SiO2 [No. 33], under uniaxial strain of -0.8% in the [001] direction
functional: PBEsol
strain energy per atom: 0.183 meV per atom
uniaxial tensile stress (negative in compression): -0.480 GPa

Ag3SBr [R3]
functional: PET-MAD-S 1.6 (machine-learned potential)
lowest optical-branch frequency at the BZ center (negative for an imaginary mode): 33.31 cm-1

HfNiSi2 [No. 123]
functional: PET-OMat-S (machine-learned potential)
Hill shear modulus: 54.01 GPa
E_VRH: 142.8 GPa
elastic stiffness c11: 182.1 GPa
elastic stiffness c12: 117.5 GPa
elastic stiffness c13: 96.49 GPa
elastic stiffness c33: 222.1 GPa

orthorhombic SnF2
functional: HSE06@PBE
calculated energy band gap: 4.3 eV

MgS [Fm-3m], on the lattice of MgSe
functional: PW91
CBM effective mass: 0.33 m_0

GeBi2Te4, sheet
functional: HSE06@PBE
remark: doubtful
conduction band minimum below the vacuum level: 4.1 eV

MgCdZn2O4 [Pm]
functional: PBE
remark: doubtful: it includes the strain energy of another functional's geometry
formation energy per atom: -1.6 eV/atom

Sc2GaN3 [No. 71], at the lattice parameters of Sc2InN3
functional: PBE
bulk modulus B_0: 130 GPa

SiGe [P3m1]
functional: Tersoff (force field)
remark: without LO-TO splitting
maximum zone-center phonon frequency (no LO-TO splitting): 516 cm-1
experimental value: Si0.5Ge0.5 (diamond-type random alloy, Fd-3m): highest zone-centre phonon = 490 cm⁻¹ (film, 300 K, Raman scattering)

InGa2AlO6 [No. 146]
functional: PBEsol
remark: without LO-TO splitting
maximum zone-center phonon frequency (no LO-TO splitting): 662 cm-1

InGa3N2As2 [Amm2]
functional: PET-OMat-S (machine-learned potential)
remark: without LO-TO splitting
maximum zone-center phonon frequency (no LO-TO splitting): 458 cm-1

PtNiCuAl3 [No. 99]
functional: PBEsol
atomic volume: 13 Å^3/atom

hexagonal NiSe [P63/mmc], +2% biaxial strain in the (11-20) plane
functional: PET-MAD-S 1.6 (machine-learned potential)
atomic volume: 15 Å^3/atom
experimental value: unstrained NiSe (P63/mmc): volume = 15.51 Å³/atom (diffraction)

W2MoGe3Si3 [No. 8], under uniaxial strain of -1.5% in the [001] direction
functional: PBEsol
longest W bond length in the first coordination shell: 2.713 angstrom
strain averaged over the two transverse directions: 0.227 %

SnSiS4 [No. 156]
functional: PBE+D3(BJ)
orientationally averaged effective hole mass (harmonic average): 0.713 m_0

Y6TaNbO14 [No. 12], (010) biaxial strain, ε = +1.5%
functional: r2SCAN
remark: doubtful
CBM effective mass: 2.65 m_0

CdS [No. 152]
functional: LDA
remark: doubtful
atomic volume: 19 Å^3/atom
experimental value: CdS (F-43m): volume = 24.81 Å³/atom (diffraction)

IrPtNi2Si4 [Pm], +1% uniaxial strain along [001]
functional: LAK
DOS within ~0.2 eV of E_F: 0.260 states/eV per atom

tetragonal Mo2N, (001) biaxial strain, ε = +2.4%
functional: PBEsol
DOS within ~0.2 eV of E_F: 0.672 states/eV per atom
strain energy per atom: 21.13 meV per atom
average in-plane stress (tensile positive): 11.59 GPa

Ge3Si2 [No. 160], (100) biaxial strain, ε = +3%
functional: HSE06
remark: doubtful: the step to a band edge, which was taken from another method's bands, may not hold here
calculated energy band gap: 0.4 eV
experimental value: Si0.4Ge0.6 (alloy, amorphous): optical gap = 1.53 eV (film, hydrogenated (about 10 at.% H), E04 gap (absorption 10^4 cm-1), photothermal deflection spectroscopy)

BiSb3S6, sheet
functional: HSE06@PBE
conduction band minimum below the vacuum level: 4.8 eV

NbCr2C3 [No. 189], external pressure of 10 GPa
functional: PBEsol
calculated energy band gap: 0.0 eV

MnCoFe6 [No. 166]
functional: MACE-MPA-0 (machine-learned potential)
formation energy per atom: 0.0 eV/atom

CdZn2S3 [P63mc]
functional: PET-OMat-S (machine-learned potential)
elastic stiffness c44: 22.66 GPa

ScTaO4 [No. 115]
functional: PBEsol
atomic volume: 10 Å^3/atom

WMoN2Br2 [No. 187]
functional: PBE+D3(BJ)
mass density: 8.941 g/cm3
average distance from each atom to its closest neighbor: 2.356 angstrom
length of lattice vector a: 3.034 angstrom
lattice constant c: 10.89 angstrom
Br-site bond length averaged over the 3 nearest neighbours: 2.629 angstrom

B8 FeO [No. 194], under uniaxial strain of +3% in the [11-20] direction
functional: PBEsol
DOS within ~0.2 eV of E_F: 0.816 states/eV per atom
average Fermi velocity: 1.902 10⁵ m/s
largest atomic spin magnetic moment: 3.353 Bohr magnetons
experimental value: FeO (Fm-3m): ordered moment = 4.03 μB (for Fe, for the composition Fe₀.₉₉O, at 8 K, by neutron diffraction, on a powder)

Mg2STe [No. 156]
functional: PBEsol
elastic stiffness c33: 64.73 GPa
elastic stiffness c44: 12.00 GPa
isotropic Poisson ratio (VRH): 0.358
longitudinal wave velocity of the polycrystalline aggregate: 4.444 km s⁻¹
transverse sound velocity v_t of the polycrystalline aggregate: 2.092 km s⁻¹
Debye temperature derived from elastic moduli: 232.3 K

Sc2InAlN4 [No. 119], (100) biaxial strain, ε = +1.6%
functional: mBJ
calculated energy band gap: 2.2 eV

PbBi2Te4, sheet
functional: HSE06
conduction band minimum below the vacuum level: 4.4 eV

trirutile-type Li2TiF6, (001) biaxial strain, ε = -3%
functional: PBEsol
lowest optical-branch frequency at the BZ center (negative for an imaginary mode): 53.27 cm-1

Sn2CGe [No. 115]
functional: LAK
DOS within ~0.2 eV of E_F: 0.093 states/eV per atom